Calculated properties

When EuO (Fm-3m) is measured, the C44 is 54.2 GPa (single crystal, 78 K, ultrasonic velocities).
Task: estimate the revPBE+D3 result for EuO in Fm-3m.
Answer: elastic constant C33 217 GPa, elastic constant C44 54.5 GPa and elastic constant C66 54.5 GPa

Task: estimate the HSE06+D3 result for chalcopyrite lithium gallium telluride.
Answer: ΔHf -0.7 eV atom⁻¹

Q: What does DFT (r2SCAN) give for manganese phosphorus trisulfide (MnPS3) in C2/m?
A: The ΔHf is -0.7 eV atom⁻¹.

In experiments on TiAl (P4/mmm), the formation enthalpy is -0.377 eV per atom.
Q: What does hybrid DFT (HSE06) give for γ-titanium aluminide in P4/mmm?
A: The ΔHf is -0.5 eV atom⁻¹.

Q: What does DFT-PBE give for thallium gallium telluride (TlGaTe2) in I4/mcm?
A: The ΔHf is -0.4 eV atom⁻¹.

Q: What does r²SCAN+D3 give for Ni2ZrAl in Fm-3m?
A: The cell volume per atom is 14 Å3/atom.

In the lab, BeBr2 (Ibam) shows a = 5.569, b = 10.405, c = 5.543 Å (diffraction, on the paper's own axes).
Task: estimate the AM05 result for beryllium bromide (BeBr2) in Ibam (remark: it relaxed far from the starting structure).
Answer: lattice parameter a 9.152 angstrom, lattice parameter b 15.998 angstrom and lattice constant c 5.548 angstrom

Experiment gives GaP (F-43m) a longitudinal speed of sound of 6.32 km/s (298 K), a transverse speed of sound of 3.75 km/s and a Debye temperature of 450 K (zincblende, 0 K).
Task: estimate the AM05 result for zinc-blende gallium(III) phosphide.
Answer: longitudinal sound speed 6.11 km/s, transverse sound velocity 3.61 km/s and characteristic Debye temperature Θ 434 K